First-principles data

Formula & Method & Result & measured \\
\hline
zircon (ZrSiO$_4$) & HSE06 & calculated direct gap E$_g$^dir 6.73 eV & - \\
beta-HgS & HSE06 & calculated direct gap E$_g$^dir 0.39 eV; calculated band gap with SOC 0.34 eV & HgS (F-43m): optical gap 0.54 eV (film, absorption edge from transmission and reflection) \\